r2SCAN meta-GGA run on α-quartz GeO2 (space group P3121) finished: volume per atom = 13.7 Å³ per atom [experiment: volume 13.53 Å³/atom (diffraction)]
GGA-PBE run on Ta₃NbSe₁₆I₂ (space group F222) (remark: doubtful: it includes the strain energy of another functional's geometry) finished: enthalpy of formation = -0.55 eV/atom
PET-OMAD-S (machine-learned potential) run on chalcopyrite CuGaSe₂ (110) surface, 8.0 Å film finished: E_surf = 0.39 J m-2
GGA-PBEsol run on beta-tin Si (space group I41/amd), (001) surface, 7.2 Å film (remark: doubtful) finished: DOS within ~0.2 eV of EF = 0.403 states/eV per atom
PBE+D3(BJ) run on ilmenite NaSbO3 (space group R-3), (10-11) surface, 13.5 Å film (remark: doubtful: it includes the strain energy of another functional's geometry) finished: E_surf = 1.15 J m-2
GGA-PBE run on ordered Sn₁.₅Ge₁.₅C (space group R3m) finished: DOS within ~0.4 eV of EF = 0.453 states/eV per atom
GGA-PBE run on In₂Al₃P₂As₃ (112̄0) surface (space group R3m), 8.1 Å film finished: E_vac − E_CBM = 3.97 eV
GGA-PBEsol run on GeSi₂N₄ (space group Pm), Fe_Si center (site 1 of 4), 1 in 8 finished: net spin magnetization integrated over the cell = 4 μB, max. atomic spin moment ms = 2.964 μB
GGA-PBEsol run on AgCuIn₆ (110) surface (space group C2/m), 11.7 Å film finished: mean nearest-neighbour distance = 2.712 Å, film thickness measured between the outermost atomic centers = 10.04 Å, shortest interatomic distance = 2.609 Å
revPBE+D3 run on BiSbI6 (space group R3) (remark: doubtful) finished: electron band mass = 0.53 m_e
GGA-PBE run on TiAl (space group P3̄m1), vanadium at the titanium position, 1 in 18 finished: substitution energy = 0.49 eV
r2SCAN meta-GGA run on ordered Sn₀.₅Si₀.₅O₂ (space group C222₁), Ga_Sn center, 1 in 4 finished: net spin magnetization integrated over the cell = 1 μB, max. atomic spin moment ms = 0.133 μB
GGA-PBEsol run on ordered MnSi₀.₅Ge₀.₅ (100) surface (space group P2₁), 9.1 Å film finished: net magnetization = 0.80 μ_B/atom
r2SCAN+D3(BJ) run on HfSnS₂Se₂ (space group P2/m), free-standing 2D crystal, 2 layers finished: mean nearest-neighbour distance = 2.597 Å, vertical height h between the lowest and highest atoms = 9.321 Å, mean interlayer spacing ⟨d⟩ = 6.128 Å
PBE0@PBE run on ordered Ba₀.₅Ca₀.₅F₂ (space group R3̄m) finished: calculated direct gap Eg,dir = 9.610 eV
GGA-PBEsol run on La5Pb3Cl (space group P63/mcm), Si substituting for Pb, 1 in 12 finished: substitution energy = 0.22 eV
HSE06@PBE run on Na₃Ag₂F₅ (010) surface (space group Immm), 4.9 Å film finished: E_vac − E_CBM = 3.20 eV
PET-OMat-S (machine-learned potential) run on In3AlN4 (space group P3m1), neutral N interstitial, 32-atom cell, from the pure elements finished: defect formation energy = 2.37 eV
rev-vdW-DF2 run on NbSSe (space group P6₃mc) finished: DOS within ~0.2 eV of EF = 0.909 states/eV per atom
HSE06@PBE run on ordered GaSe₀.₅S₀.₅ (space group C2/m), free-standing 2D crystal, 1 layer finished: E_vac − E_CBM = 3.50 eV
GGA-PBE run on Ir₂Ni, slab cut parallel to the (0001) plane, about 13 Å thick ({111} on the underlying cubic axes) finished: DOS within ~0.2 eV of EF = 1.457 states/eV per atom, DOS spin polarization near EF = -12.13 %, max. atomic spin moment ms = 0.468 μB
DFT-LDA run on TaVW2O11 (space group R3m) finished: enthalpy of formation = -2.59 eV/atom
GGA-PBEsol run on NaNO2 (space group Imm2), (010) surface, 13.5 Å film finished: ionisation energy = 6.26 eV
DFT-LDA run on cubic ZrN (remark: doubtful: it includes the strain energy of another functional's geometry) finished: enthalpy of formation = -2.18 eV/atom [experiment: formation enthalpy -365.3 kJ/mol, or -1.8928 eV/atom (298.15 K)]